Computed values

akimotoite (magnesium metasilicate); PBE (remark: doubtful); hole effective mass mh* harmonically averaged over directions: 2.284 m0
TiMoC (I-4m2); PBEsol; V/N: 12.6 A^3/atom
alpha-elemental magnesium, +3% biaxial strain in the (0001) plane, other dimensions held; PBE; calculated bandgap energy: 0.00 eV; vs observed: unstrained Mg (P63/mmc): band gap = 0 eV (a metal, no gap)
dolomite MgCaC2O6 (#148); GW (G0W0@PBE); calculated bandgap energy: 8.33 eV
TaZrSi2 (#166); PBEsol; length of lattice vector a: 3.686 angstrom; lattice parameter c: 18.10 angstrom; calculated density: 7.683 g/cm3; average nearest-neighbor distance: 2.586 angstrom
AlRu2Ti3 (#123); r²SCAN; ρλ along the c-axis: 16.44 10⁻¹⁶ Ω m²
Li (Im-3m), -1.5% biaxial strain in the (111) plane; PBEsol; bulk resistivity × MFP, basal plane: 9.240 10⁻¹⁶ Ω m²; ρλ along the c-axis: 9.352 10⁻¹⁶ Ω m²; energy difference ΔE with respect to the unstrained lattice: 0.708 meV atom⁻¹; half-trace of the in-plane stress tensor (compression negative): -0.443 GPa
L10 titanium monoaluminide, +3% biaxial strain in the (001) plane, other dimensions held; MEAM (force field); energy difference ΔE with respect to the unstrained lattice: 21.99 meV atom⁻¹; half-trace of the in-plane stress tensor (compression negative): 6.609 GPa
ZrV3 (Fm-3m); WC; calculated bandgap energy: 0.00 eV
Nb2TiCN2 (#187); SevenNet-0 (machine-learned potential); ΔEf: -0.87 eV atom⁻¹
layered α-lithium aluminium oxide; PBEsol; static dielectric constant ε0: 11.3
zircon lutetium vanadate; PBE0; calculated bandgap energy: 5.15 eV; vs observed: optical gap = 3.76 eV (at an unstated temperature, by optical absorption, on a single crystal)
NbAlCN (#156); vdW-DF-C09; average DOS within approximately ±0.2 eV of the Fermi level: 0.634 states/eV per atom; average band velocity magnitude at EF: 2.338 10⁵ m/s
lithium nitrate (#167); PBEsol; calculated minimum direct band gap: 3.390 eV
zinc-blende ZnSe (F-43m), -1% biaxial strain in the (111) plane; Stillinger-Weber (force field); V/N: 22.5 A^3/atom; vs observed: unstrained ZnSe (F-43m): volume = 22.55 Å³/atom (diffraction)
CdZn2S3 (P3m1); AM05; hole effective mass mh* harmonically averaged over directions: 0.409 m0
AuPt3 (#221); PBE; V/N: 16.1 A^3/atom
Cs2GeCl6 (Fm-3m); PBEsol+D3(BJ); calculated bandgap energy: 1.96 eV
zinc-blende GaAs (F-43m), -1.5% biaxial strain in the (111) plane; PBE (remark: doubtful: the gap is so narrow that the bands may be inverted); hole effective mass mh* harmonically averaged over directions: 0.047 m0; vs observed: unstrained GaAs (F-43m): hole mass = 0.5 m_e (298 K)
rock-salt lead monotelluride (#225); PBEsol; calculated density: 8.341 g/cm3; average nearest-neighbor distance: 3.218 angstrom; length of lattice vector a: 6.436 angstrom; ⟨dNN⟩ (Pb site, 6-fold coordination): 3.218 angstrom; vs observed: density = 8.15 g/cm³ (altaite, natural mineral), a = 6.454 Å (diffraction)
zinc-blende gallium(III) antimonide; PET-OMAD-S (machine-learned potential); V/N: 28.5 A^3/atom
NbHfC2 (#164); PBEsol; V/N: 12.2 A^3/atom
NaAu (Fd-3m); MACE-MPA-0 (machine-learned potential); V/N: 20.8 A^3/atom
rutile-type silicon(IV) oxide, at 7.5 GPa; PBEsol (remark: without LO-TO splitting); maximum zone-center phonon frequency (no LO-TO splitting): 957 1/cm; vs observed: SiO2 (P42/mnm) at ambient pressure: highest zone-centre phonon = 966.2 cm⁻¹ (Raman)
A15 Nb3Sn (Pm-3n); r²SCAN; V/N: 18.7 A^3/atom; vs observed: volume = 18.49 Å³/atom (diffraction)
zinc silicon nitride (#166), +0.8% biaxial strain in the (0001) plane; PBE; me*: 0.43 m0
titanium (#229); PW91; calculated bandgap energy: 0.00 eV; vs observed: band gap = 0 eV (β (bcc), metallic, no gap)
body-centered cubic columbium; LAK; average DOS within approximately ±0.4 eV of the Fermi level: 1.400 states/eV per atom
sellaite (magnesium difluoride), at 6 GPa; PBEsol (remark: without LO-TO splitting); maximum zone-center phonon frequency (no LO-TO splitting): 549 1/cm; vs observed: MgF2 (rutile, P42/mnm) at ambient pressure: highest zone-centre phonon = 511.2 cm⁻¹ (single crystal, 300 K, Raman spectroscopy)
ordered Mg0.5Zn0.5Te (#186); PBE0@PBE; calculated minimum direct band gap: 2.961 eV
zirconium silicon sulfide (#129); PBEsol; V/N: 16.6 A^3/atom; vs observed: volume = 16.95 Å³/atom (diffraction)
zinc-blende aluminium arsenide (#216); PBE; bulk modulus B: 67 GPa; vs observed: bulk modulus = 74 GPa (X-ray diffraction in a diamond anvil cell)